First-principles data

Q: What does PBEsol give for Ag2CuAsSe4 (Aem2, No. 39)?
A: The mean atomic volume is 23.6 A^3/atom.

Q: What does PET-OMAD-S+D3(BJ) (machine-learned potential) give for Cs2TlAlCl6 (Fm-3m, No. 225)?
A: The mean atomic volume is 28.9 A^3/atom.

Task: estimate the r2SCAN+rVV10 result for CoPSe4 (C2/m, No. 12).
Answer: mean atomic volume 20.0 A^3/atom

Task: estimate the PBEsol result for Hf2NbVO8F2 (Cm, No. 8) (under 2 GPa).
Answer: mean atomic volume 13.6 A^3/atom

Task: estimate the r2SCAN+SOC result for Cu9In2Ge (P4/mmm, No. 123) (ε_biax = +2% in the (110) plane).
Answer: mean atomic volume 13.6 A^3/atom

Task: estimate the PET-OMat-S (machine-learned potential) result for MgAuP (P63/mmc, No. 194).
Answer: mean atomic volume 18.7 A^3/atom

Q: What does LDA+SOC give for La6UO12 (R-3) (+1.5% biaxial strain in the (0001) plane)?
A: The mean atomic volume is 16.1 A^3/atom.
Experiment gives unstrained La6UO12 (R-3) a volume of 16.62 Å³/atom (diffraction).

Task: estimate the r2SCAN+D3(BJ) result for Mo3PtS7Te (Pm) (+1.2% uniaxial strain along [100]).
Answer: mean atomic volume 19.9 A^3/atom

Task: estimate the HSE06 result for MgHg2ZnTe4 (R3m, No. 160) (R3m-ordered, unlike-pair fraction 40%).
Answer: mean atomic volume 33.3 A^3/atom

Q: What does MS1 give for In2Al3P4Sb (Imm2, No. 44)?
A: The mean atomic volume is 24.4 A^3/atom.

Q: What does r2SCAN give for bcc Ta?
A: The mean atomic volume is 18.0 A^3/atom.
When it is measured, the volume is 18.06 Å³/atom (diffraction).

Task: estimate the PBEsol result for Hf4MgC2As (P-6m2) (+1.6% uniaxial strain along [0001]).
Answer: mean atomic volume 16.9 A^3/atom

Q: What does r2SCAN give for NbSn2 (Fddd, No. 70) (under 4 GPa)?
A: The mean atomic volume is 21.7 A^3/atom.
In the lab, NbSn2 (Fddd) at ambient pressure shows a volume of 22.19 Å³/atom (diffraction).

Task: estimate the PET-MAD-S 1.6 (machine-learned potential) result for Mg4Sc6HfZr (I4/mmm) (-2% biaxial strain in the (001) plane).
Answer: mean atomic volume 23.3 A^3/atom

Q: What does EAM (force field) give for Ag3Al5 (Cm, No. 8) (ε_biax = -2% in the (001) plane)?
A: The mean atomic volume is 16.4 A^3/atom.

Task: estimate the PBEsol result for alpha-Li3N.
Answer: mean atomic volume 10.9 A^3/atom
In experiments on it, the volume is 11.36 Å³/atom (diffraction).

Task: estimate the SevenNet-l3i5 (machine-learned potential) result for Ti4Co2CuIn4 (P2/m).
Answer: mean atomic volume 17.5 A^3/atom

Q: What does PBEsol give for CGe13Si2 (P3m1, No. 156)?
A: The mean atomic volume is 21.2 A^3/atom.

Task: estimate the r2SCAN result for ilmenite CdTiO3 (R-3, No. 148) (under 4 GPa).
Answer: mean atomic volume 11.6 A^3/atom
In experiments on CdTiO3 (R-3) at ambient pressure, the volume is 11.85 Å³/atom (diffraction).

Q: What does r2SCAN give for YWAs3 (P21/m, No. 11)?
A: The mean atomic volume is 30.1 A^3/atom.

Q: What does MACE-MPA-0 (machine-learned potential) give for Hf2ZrCo3 (P4/mmm, No. 123)?
A: The mean atomic volume is 15.8 A^3/atom.

Q: What does HSE06 give for Na3Ca3Sb2Bi (P-62m, No. 189)?
A: The mean atomic volume is 29.5 A^3/atom.

Task: estimate the PET-OMat-S (machine-learned potential) result for high-temperature V3O5.
Answer: mean atomic volume 10.8 A^3/atom
Measurements on it find a volume of 10.17 Å³/atom (diffraction).

Task: estimate the r2SCAN result for TiWNiCu (Pm, No. 6).
Answer: mean atomic volume 13.6 A^3/atom